Simulation summary

We ran HSE on interstitial O in amorphous In-Zn oxide (In:Zn = 1:1) (at a site where it rests at charge 0 as a peroxide ion, with O bonded to Zn at 2.12 Å, In at 2.19 Å, and O bonded to In at 2.25 Å, In at 2.34 Å, In at 2.55 Å, Fermi level at the conduction band minimum, against ½O2) (remark: a learned potential made the glass; not checked against measurements, and a related check on crystals missed; one site in one model; includes a lasting rearrangement of the glass) and found that its formation energy (charge -2) is -0.09 eV.
We ran RPBE on MgCu4In in F-43m and found that its lattice constant a is 7.1672 Å. Experiment gives it a = 7.059 Å (diffraction).